Computed values

With DFT-PBEsol, we obtain for CoIr₃Ga₄ in Im3̄m, no. 229 a volume of 13.4 Å³/atom.
With vdW-DF-cx, we obtain for Zr₄ZnC₂Bi in P6̄m2, no. 187 a density of states within about 0.2 eV of the Fermi level of 0.594 states/eV per atom.
With MACE-MPA-0 (machine-learned potential), we obtain for Ti₆CuGa₂ in P6̄2m, no. 189 a shear modulus (Hill average) of 40.47 GPa, a Young's modulus (Hill average) of 108.3 GPa, an elastic constant C11 of 171.3 GPa, an elastic constant C12 of 93.38 GPa, an elastic constant C13 of 93.19 GPa and an elastic constant C33 of 119.9 GPa.
Calculations on Ba₂In₅Al₃ in P4̄m2, no. 115 (+1.5% (001) biaxial strain) with DFT-r2SCAN yield a volume of 28.0 Å³/atom.
Calculations on Ag₃P₁₁ in Cm, no. 8 ((100) plane strained biaxially by +2%, remaining dimensions unchanged) with DFT-r2SCAN (remark: doubtful: the result may have an error that comes from the set-up or the analysis) yield a longest distance from P to its first shell of neighbours of 2.603 Å.
With DFT-r2SCAN, we obtain for KO in Cmce a mean electron effective mass of 1.01 m_e.
With DFT-PBEsol, we obtain for Fe₆InSb in P4/mmm, no. 123 (remark: without LO-TO splitting) a highest zone-center phonon frequency of 266 cm-1.
Calculations on C₄Br₆ in C2/m, no. 12 with SCAN0 yield a computed smallest direct gap of 5.424 eV.
Calculations on monoclinic ferrocene (C₁₀H₁₀Fe) (under 1 GPa) with HSE06+D3(BJ) (remark: without LO-TO splitting) yield a highest zone-center phonon frequency of 3293 cm-1. When C10H10Fe (P21/c) at ambient pressure is measured, the highest zone-centre phonon is 3101 cm⁻¹ (single crystal, 295 K, ATR-FTIR).
Calculations on Ba₃CaTe₄ in P4/mmm, no. 123 with PET-OMat-S (machine-learned potential) yield a lowest optical phonon at the zone centre (negative if imaginary) of 29.44 cm⁻¹.
Calculations on Ti₃S₅Te in P31m, no. 157 with r2SCAN+D3(BJ) yield a bulk modulus of 36 GPa.
With HSE06+D3(BJ), we obtain for C₄H₁₀N₂S₄ in P2₁/c, no. 14 (+3% shear deformation between [010] and [001]) a computed band gap of 1.31 eV.
Calculations on InYTe₂ in P4/mmm, no. 123 with DFT-r2SCAN yield a volume of 30.4 Å³/atom.
Calculations on C₁₅H₃₀InN₃O₃S₃ in P1̄, no. 2 with rVV10 (remark: doubtful: the cell isn't fully relaxed) yield a computed smallest direct gap of 3.285 eV.
With DFT-r2SCAN, we obtain for PtPdNi5 in Imm2 a density of states within about 0.2 eV of the Fermi level of 1.139 states/eV per atom, a spin polarisation near the Fermi level of -74.73 % and a largest spin moment on one atom of 0.843 μB.
With N12, we obtain for BeZn₃S₃Se in Cm, no. 8 a lowest optical phonon at the zone centre (negative if imaginary) of 71.82 cm⁻¹.
With DFT-HSE06, we obtain for CrMnRh₄Al₂ in P4/mmm, no. 123 a volume of 13.6 Å³/atom.
With WC, we obtain for NiIrCu₆ in P4/mmm, no. 123 (+1% (001) biaxial strain) a computed band gap of 0.00 eV.
With MS1, we obtain for In₂Al₃As₄Sb in Imm2, no. 44 a formation energy of -0.38 eV/atom.
Calculations on Ti₃Au₂In in P4/mmm, no. 123 (under 16 GPa) with DFT-PBEsol (remark: doubtful) yield a net magnetic moment of 0.00 μB/atom.
Calculations on BaSrRhSn in R3m, no. 160 with PET-OMat-S (machine-learned potential) (remark: without LO-TO splitting) yield a highest zone-center phonon frequency of 180 cm-1.
With MACE-MPA-0 (machine-learned potential), we obtain for Mn₇Sn in I4/mmm, no. 139 (remark: not the ground state) a volume of 12.4 Å³/atom.
With rev-vdW-DF2, we obtain for CdSn₂Zn₃O₆ in P4mm, no. 99 a formation energy of -1.15 eV/atom.
With DFT-HSE06, we obtain for NaLiSc2S4 in P3m1 (-1.5% biaxial strain in the (0001) plane) a volume of 18.8 Å³/atom.